CsZnBiF6 [P312] was studied in r2SCANh, where its calculated minimum direct energy gap equals 6.032 eV.

Rb₂Sr₂AsSb [P4mm] (in the unit cell of Rb₂Ca₂AsSb) was studied in PBEsol+D3(BJ), where its calculated minimum direct energy gap equals 1.362 eV.

Within HSE06, SrCaCl4 [Cmmm] is found to have a calculated minimum direct energy gap of 6.611 eV.

Sc2GaN3 [I4/mmm] was studied in LDA, where its calculated minimum direct energy gap equals 0.394 eV.

ordered W₀.₂₅Mo₀.₇₅Te₂ [Imm2] was studied in HSE06, where its calculated minimum direct energy gap equals 1.333 eV.

thallium cadmium fluoride (Tl₂CdF₄) [I4/mmm] was studied in r²SCAN, where its calculated minimum direct energy gap equals 4.036 eV.

Experiment gives unstrained Cu2GeSe3 (Imm2) a band gap of 0.78 eV. Within HSE12s, orthorhombic Cu₂GeSe₃ ((010) biaxial strain, ε = -0.5%) (remark: doubtful) is found to have a calculated minimum direct energy gap of 0.329 eV.

Within HSE06, magnesium cadmium zinc sulfide (MgCdZn₂S₄) [I4̄2m] (uniaxial strain ∥ [110]: -0.75%) is found to have a calculated minimum direct energy gap of 3.208 eV.

In experiments on unstrained MgSe (zincblende, F-43m), the band gap is 4.0 eV. rock-salt MgSe [Fm-3m] (+2.4% uniaxial strain along [001]) was studied in HSE06, where its calculated minimum direct energy gap equals 3.333 eV.

InGaB3As5 [Cm] was studied in PBE0, where its calculated minimum direct energy gap equals 1.588 eV.

Experiment gives In0.75Ga0.25As (alloy, F-43m) a band gap of 0.57 eV (13 K, photoluminescence). Within HSEsol+SOC, famatinite-type In₀.₇₅Ga₀.₂₅As is found to have a calculated minimum direct energy gap of 0.281 eV.

beryllium cadmium sulfide (BeCd₃S₄) [P4̄3m] ((001) biaxial strain, ε = +1%) was studied in M08-HX, where its calculated minimum direct energy gap equals 4.812 eV.

Measurements on unstrained LiNbO3 (R3c) find a smallest direct gap of 3.8 eV (single crystal, optical absorption). Within GW (G0W0 from HSE06), ferroelectric LiNbO3 [R3c] (+1.2% uniaxial strain along [0001]) is found to have a calculated minimum direct energy gap of 5.634 eV.

Within AM05, Mo3WO12 [P1] (+3% biaxial strain in the (001) plane, other dimensions held) is found to have a calculated minimum direct energy gap of 1.436 eV.

Within HSE03, indium aluminum nitride (InAl₆N₇) [R3m] is found to have a calculated minimum direct energy gap of 2.309 eV.

B₅N₄P [I4̄] was studied in SOGGA11-X, where its calculated minimum direct energy gap equals 6.912 eV.